First-principles data

In experiments on MoCsO2F3 (Imma), the volume is 17.89 Å³/atom (diffraction). Within DFT (PBE), orthorhombic MoCsO₂F₃ [Imma] is found to have a V/N of 19.8 Å3/atom.
As measured, Be2Fe (P63/mmc) has a density of 4.632 g/cm³ (X-ray density). Within DFT (r2SCAN), C14 Be₂Fe [P6₃/mmc] is found to have a density of 4.74 g/cm³, a decomposition energy ΔE_d (compound minus competing phases) of -88 meV per atom, a cohesive energy per atom of 4.32 eV per atom and a DOS at E_F of 0.27 per eV per atom.